Nd2Fe15Co2 (R-3m); r2SCAN+DMFT at 600 K with a fixed double counting; sensitivity of the electrical resistivity to a factor-of-ten decrease in the assumed scattering rate 6 %; electronic contribution to the thermal conductivity of the paramagnetic phase at 600 K (DMFT) 13.8 W/m-K
La3Mg2TaO9 (P2_1/c); hybrid DFT (HSE06); volume per atom 12.7 Å³/atom
BiSbTeSe2 (R3m); r2SCAN+rVV10; ε(0) 113.2 [lab value: BiSbTeSe2 (alloy, R-3m): static permittivity = 200 (in the basal plane, Drude-Lorentz fit of far-infrared reflectivity)]
(101) Ag2CuSbTe4 surface (I-42m); DFT (r2SCAN); surface energy σ 0.22 J m⁻²
RbCuHfTe3 (P2_1/m); hybrid DFT (HSE06); κ_ph at 300 K along the most thermally conductive direction, from the BTE at the HSE06 level 1.29 W/m-K; HSE06 isotope effect P = κ_pure/κ_nat − 1 on the lattice thermal conductivity at 300 K 0.3 %
InSb2Se4 (R-3m); r2SCAN+rVV10; ΔE_f -0.33 eV per atom
HfTi4N4 (C2/m); DFT (r2SCAN); volume per atom 11.1 Å³/atom
K2TiO3 (Cmcm); DFT (r2SCAN); volumetric mass density 3.04 g/cm3; energy above the convex hull of competing phases -49 meV/atom; cohesive energy (E_coh) 5.14 eV per atom [lab value: density = 3.1 g/cm³ (orthorhombic, 298 K)]
Dy2Pd2In (P4/mbm); DFT (r2SCAN); room-temperature resistivity 34.1 μΩ cm
NaTaO3 (R-3c); B3LYP; calculated direct band gap 4.45 eV; calculated fundamental gap including spin–orbit effects 4.32 eV; volumetric mass density 6.94 g/cm3; energy above the convex hull of competing phases -57 meV/atom [lab value: NaTaO3 (orthorhombic, Pnma): band gap = 4.1 eV (direct); NaTaO3 (perovskite type, Pnma): density = 7.119 g/cm³ (X-ray cell volume); NaTaO3 (perovskite, Pnma): band gap = 4.0 eV (powder, diffuse reflectance)]
CaCN2 (R-3m); DFT (r2SCAN); phonon thermal conductivity κ_ph in the direction where it is highest, from the Boltzmann equation with r2SCAN at 300 K 16.11 W/m-K
FeVO4 (Cmcm), gap: HSE06, wavelength: 193, thickness: 500; r2SCAN+U with independent particles and HSE06's gap, where absorption reaches 1 per μm; E(α = 1 μm⁻¹) 3.57 eV
(210) ThCu2As2 surface (Pnma); DFT (r2SCAN); surface energy σ 1.03 J m⁻²
FeB2 (Pnma), temperature: 300, mass of: B, mass: 1.0; Boltzmann equation in r2SCAN, with B's mass set to 1; orientation-averaged phonon thermal conductivity at 300 K from the Boltzmann transport equation using r²SCAN and a modified mass for one element 380.59 W/m-K; largest principal value of the r2SCAN BTE lattice thermal conductivity tensor at 300 K with the mass of one element artificially altered 393.78 W/m-K; κ_lat along the lowest-conductivity axis (T = 300 K, BTE, r²SCAN, mass of one atomic species changed) 370.84 W/m-K; ratio of maximum to minimum directional lattice thermal conductivity at 300 K from the Boltzmann transport equation with r2SCAN and an altered atomic mass for one element 1.06; isotopically pure average lattice thermal conductivity at 300 K (r2SCAN, BTE, one element's mass changed) 614.75 W/m-K; average frequency-normalised phonon broadening at 300 K from Boltzmann transport in r2SCAN with a modified mass for one element 0.08 %
K2SiN2 (Ibam); Boltzmann equation in r2SCAN; ratio of coherence conductivity κ_c to total lattice thermal conductivity κ_L at 300 K (BTE with the r2SCAN functional) 4.35 %; max/min LTC anisotropy at 300 K (DFT-r2SCAN + BTE) 15.08; r2SCAN BTE phonon thermal conductivity κ_ph in the direction of poorest heat conduction at 300 K 1.21 W/m-K; mean phonon Γ/ω (r2SCAN, 300 K) 3.2 %; Tr(κ_L)/3 (r2SCAN, T = 300 K) 6.97 W/m-K
KAlTe2 (I4/mcm); derived from AMSET without the carriers' screening of phonons (r2SCAN's bands fitted to HSE06's, with spin-orbit coupling), and from the phonons' Boltzmann equation (r2SCAN+rVV10); ZT_max (n-type, T = 600 K, κ_ph scaled from 300 K) 0.208
Cs2PdCl6 (Fm-3m); r2SCAN+rVV10; volume per atom 28.8 Å³/atom
ThRhSi3 (I4mm); DFT (r2SCAN); ω_p,mid/ω_p,max (principal values) 1; solar absorptivity of a planar surface 45 %; luminous transmittance in daylight (200 nm film) 0.00 %; Q_LSP (−ε′/ε″) at 555 nm 0.00; reflectance R at λ = 555 nm 55 %; reflectance difference between polarizations at 555 nm 0 points
AgV2O6 (P-1); DFT (r2SCAN) (remark: without LO-TO splitting); highest phonon wavenumber at q = 0 (without LO–TO splitting) 884 cm-1
AgMg2GaSe4 (I-42m); G₀W₀@r2SCAN (with r2SCAN's spin-orbit coupling added); calculated smallest direct gap from G0W0 with spin-orbit coupling 2.93 eV; calculated G0W0+SOC direct–fundamental gap difference 0.00 eV
AgCd2InS4 (Cm); r2SCAN+rVV10; volume per atom 24.6 Å³/atom
InSbTe3 (R3m); DFT (r2SCAN); r2SCAN λ_ep at a hole doping of 0.05 h⁺/atom 0.307; logarithmic average phonon frequency ω_log at 0.05 holes per atom in r2SCAN 6.3 meV; anisotropic T_c at a doping of 0.05 holes per atom (r2SCAN) 0.0 K; r2SCAN T_c for p-type doping of 0.05 holes per atom 0.0 K
ZrTe4 (P4/mcc); r2SCAN+rVV10; mean free path above which phonons carry half of the heat at 300 K (Boltzmann transport, r²SCAN) 55.6 nm; four-phonon scattering rate of heat-carrying phonons normalized to their total rate at 300 K (Boltzmann equation, r2SCAN functional) 3.5 %
K2ZrTeO6 (Fm-3m); r2SCAN+rVV10; maximum acousto-optic figure of merit M_2 for longitudinal waves 1.76 10⁻¹⁵ s³/kg; highest value of the Brillouin figure n⁷p²/(ρv) 32.6 10⁻⁹ m² s/kg; pressure dependence of the mean index of refraction d⟨n⟩/dP -2.70 10⁻³ per GPa; maximum stress-optic coefficient 4.43 per TPa